[PET-OMat-S (machine-learned potential)] cubic La3 Tl1 (Pm-3m): volume = 32.8 Å³ per atom; vs lab value: volume 32.39 Å³/atom (diffraction)
[rigid-ion Morse (force field)] rhombohedral Mn1 O3 Zr1 (R3c), -3% equibiaxial strain in (0001): volume = 12.0 Å³ per atom
[MACE-MPA-0 (machine-learned potential)] TiNbO4 (I-4m2): volume = 12.5 Å³ per atom
[revPBE+D3(BJ)] tetragonal copper zinc tin sulphide (I-4): volume = 19.7 Å³ per atom; vs lab value: volume 20.02 Å³/atom (293 K, diffraction)
[rigid-ion Morse (force field)] tetragonal Ba2 O6 Sn1 Ti1 (P4/mmm): volume = 13.4 Å³ per atom
[DFT-r2SCAN] tetragonal C1 Mo1 Si1 (I4mm): volume = 12.5 Å³ per atom
[DFT-PBE] orthorhombic B4 Co3 Ni5 (Amm2), -3% equibiaxial strain in (001): volume = 8.4 Å³ per atom
[DFT-PBEsol] hexagonal Mo7 N8 W1 (P-6m2), under uniaxial strain of -2% in the [1-100] direction: volume = 9.7 Å³ per atom
[PBE+D2] hexagonal boron monophosphide (P6_3/mmc): volume = 15.0 Å³ per atom; vs lab value: BP (F-43m): volume 11.77 Å³/atom (diffraction)
[DFT (LDA)] tetragonal N2 Nb1 Ti1 (P4/mmm): volume = 9.8 Å³ per atom
[PET-OMat-S (machine-learned potential)] tetragonal Ag2 Ba1 Se2 (I4/mmm): volume = 25.6 Å³ per atom
[PBE+D3(BJ)] trigonal Al5 In1 N6 (P31m): volume = 11.2 Å³ per atom
[EAM (force field)] CsCl-type nickel monoaluminide, under uniaxial strain of -1% in the [111] direction: volume = 13.3 Å³ per atom; vs lab value: unstrained NiAl (Pm-3m): volume 11.96 Å³/atom (diffraction)
[DFT-r2SCAN] LiZr2S4 (C2/m), -2.4% biaxial strain in the (100) plane: volume = 19.7 Å³ per atom
[PET-OMat-S (machine-learned potential)] trigonal C1 Ge1 Si14 (P3m1), under uniaxial strain of +1.6% in the [11-20] direction: volume = 19.5 Å³ per atom
[MACE-MPA-0 (machine-learned potential)] monoclinic Mg3 O4 Sn1 (C2/m): volume = 11.7 Å³ per atom
[PW91] rhombohedral Li2 Nb1 O6 Ta1 (R3): volume = 10.9 Å³ per atom
[DFT-PBE] hexagonal Ge1 Tl3 (P6_3/mmc) (remark: doubtful: it relaxed to a cell whose proportions differ from the given one's by over 8%): volume = 29.0 Å³ per atom
[r2SCAN+rVV10] orthorhombic O9 Pb3 Ti1 Zr2 (Cmmm), at 3 GPa: volume = 13.3 Å³ per atom
[DFT-PBEsol] orthorhombic N6 Sc5 Y1 (Pmmm), -1.6% equibiaxial strain in (001): volume = 11.4 Å³ per atom
[LAK] orthorhombic Au1 I1 Te2 (Pmma), -3% equibiaxial strain in (001): volume = 33.3 Å³ per atom; vs lab value: unstrained Au1 I1 Te2 (Pmma): volume 30.24 Å³/atom (diffraction)
[DFT-PBE] Ba2LaNbS6 (C2/m), +1.6% biaxial strain in the (001) plane: volume = 27.8 Å³ per atom
[DFT-r2SCAN] cubic Hf1 O6 Sr2 Zr1 (Fm-3m), at 3 GPa: volume = 13.8 Å³ per atom
[MACE-MPA-0 (machine-learned potential)] cubic O12 Sb4 Si3 (I-43d): volume = 15.4 Å³ per atom
[MACE-MPA-0 (machine-learned potential)] monoclinic Cd2 Hg2 Se3 Te1 (Pm): volume = 32.2 Å³ per atom
[PBE+D4] monoclinic diantimony triselenide (C2/m): volume = 26.5 Å³ per atom; vs lab value: Sb2Se3 (Pnma): volume 27.09 Å³/atom (diffraction)
[DFT-PBEsol] orthorhombic As1 Ga1 In1 Sb1 (Pmm2), under uniaxial strain of -0.75% in the [010] direction: volume = 28.3 Å³ per atom
[DFT-PBE] hexagonal Ga1 Ge1 Sc1 (P6_3/mmc): volume = 18.4 Å³ per atom
[DFT (LDA)] cinnabar mercury(II) telluride: volume = 28.6 Å³ per atom; vs lab value: HgTe (F-43m): volume 34.01 Å³/atom (diffraction)
[PBE+D3(BJ)] trigonal As1 Ga1 In1 N1 (P3m1): volume = 19.1 Å³ per atom
[DFT-r2SCAN] orthorhombic O6 Pb2 Sn1 Zr1 (Amm2), at 3 GPa: volume = 14.0 Å³ per atom
[DFT-PBE] hexagonal Ag2 In1 Sn1 (P-6m2), under uniaxial strain of +0.75% in the [0001] direction: volume = 22.2 Å³ per atom